First-principles data

HSE predicts that Sr₂TeSe₅ (Cmm2, no. 35) has a theoretical min. direct gap of 1.91 eV and a theoretical band gap in the presence of spin-orbit coupling of 1.76 eV.
revTPSS gives L21 ScAu₂Al a ΔHf of -0.69 eV atom⁻¹.
r2SCAN+rVV10 predicts that Cs₂Cu₂SnSe₄ (Ibam, no. 72) has a weighted surface energy of the Wulff shape of 0.31 J/m2, a Wulff area fraction of the main facet family of 39 %, a flatness of the equilibrium crystal shape of 1.09, a Wulff shape elongation of 1.18, a sphericity (Wulff construction) of 0.93 and a formation energy at a particle size of 5 nm of -0.716 eV atom⁻¹.
r2SCAN+rVV10 gives GeSi₄H₂Br (C2/m, no. 12) a theoretical min. direct gap of 1.41 eV.
r2SCAN+rVV10 predicts that LiGeSi₃As₄ (P2/m, no. 10) has a bulk modulus of 36 GPa.
r2SCAN+U gives ilmenite CdTiO₃ a magnetization M of 0.00 μB/atom.
r2SCAN+rVV10 predicts that Cs₂TlBiSe₃ (P2₁3, no. 198) has a ΔHf of -0.93 eV atom⁻¹.
RPBE gives the (10-1) surface of LuIr4B4 (P2/c) a RPBE adsorption energy of C of 2.46 eV.
HSE06+D3 gives SnGeN₂ (I4̄2d, no. 122) a theoretical min. direct gap of 1.04 eV, a theoretical band gap in the presence of spin-orbit coupling of 0.35 eV, a density of 6.59 g/cm3 and a decomposition energy (negative if stable) of 446 meV per atom.
r2SCAN+rVV10 predicts that PbCdI₄ (P2₁/c, no. 14) has a magnetization M of 0.00 μB/atom.
r²SCAN gives tetragonal NbO(PO₄) a ΔHf of -2.69 eV atom⁻¹.
HSE gives KCuZrSe₃ (Cmcm, no. 63) a ΔHf of -1.30 eV atom⁻¹.
r²SCAN predicts that orthorhombic CsPbBr3 (Pnma) has an electronic part of the relative permittivity at the r²SCAN level of 4.09.
HSE gives Ag2AlBSe4 (I-4) a theoretical band gap of 2.43 eV.
an optimally tuned hybrid with spin-orbit coupling gives Mg₄CdTe₅ (I4̄, no. 82) a theoretical band gap of 3.43 eV.
r²SCAN gives Cu₂Au₃Al₁₂Si (C2/m, no. 12) a bulk modulus of 108 GPa.
r2SCAN+rVV10 predicts that KMg₂HTe₂ (P4/mmm, no. 123) has a G of 17 GPa and a modulus of elasticity of 43 GPa.
r²SCAN gives OsIrSiP₇ (P2₁, no. 4) a G of 118 GPa and a modulus of elasticity of 286 GPa.
r²SCAN gives Hf₉Al₈B₁₂ (P3̄m1, no. 164) a bulk modulus of 154 GPa.
G0W0 from r2SCAN gives Si₂Se₃S (C2, no. 5) a theoretical G0W0 band gap of 3.99 eV.
r2SCAN+rVV10 gives the (001) surface plane of K₂ScCuP₂ (P4̄m2, no. 115) a semi-local DFT ionization potential (IP) of 1.58 eV and an E_vac − E_CBM (semilocal DFT) of 0.08 eV.
r²SCAN predicts that ScTiFe4Ge2 (P4/mmm) has a largest atom-resolved magnetic moment of 2.68 μ_B, a magnetic polarization J of 0.90 T and a spin polarization ratio at the Fermi energy (absolute value) of 71 %.
r²SCAN predicts that Gd₂C (P3̄m1, no. 164) has a theoretical band gap of 0.00 eV.
HSE predicts that BaCdO₂ (P3₂21, no. 154) has a theoretical min. direct gap of 2.99 eV.
r2SCAN, for its lowest face predicts that Hf₃ZrC₃N (Pm3̄m, no. 221) has a surface energy of 1.73 J/m2 and a work function of 3.26 eV.
r2SCAN+rVV10 gives Ba₂BiI (C2/c, no. 15) a volume of 45.8 Å³/atom.
r2SCAN+rVV10 gives Cs₂K₂MgIn₂As₄ (C2/m, no. 12) a density of 4.13 g/cm3, a decomposition energy (negative if stable) of 6 meV per atom and an E_coh of 2.74 eV atom⁻¹.
DD-RSH-CAM predicts that NdAuS2 (R-3m) (remark: 4f levels left out) has a theoretical band gap of 3.38 eV.
LDA predicts that TiNbB4 (Pmmm) has a magnetization M of 0.00 μB/atom.
r2SCAN+rVV10 predicts that BiTe (Pm, no. 6) has a volume of 34.5 Å³/atom. When BiTe (P-3m1) is measured, the volume is 33.94 Å³/atom (diffraction).
r²SCAN predicts that the (110) surface plane of CaNb₂O₄ (Cmcm, no. 63) has a work function Φ of 3.69 eV.
r2SCAN+U gives YCuO₂ (P2₁/m, no. 11) a volume of 15.6 Å³/atom.